Calculated properties

Crystal & Symmetry & System & Theory & Calculated energy gap [eV] & experimental value \\
\hline
boron carbide & Cm & r²SCAN-relaxed geometry & an optimally tuned hybrid & 4.1 & B4C (R-3m): band gap 2.09 eV (optical measurements) \\
bcc chromium metal & - & - & DFT-LDA & 0.0 & band gap 0 eV (a metal, no gap) \\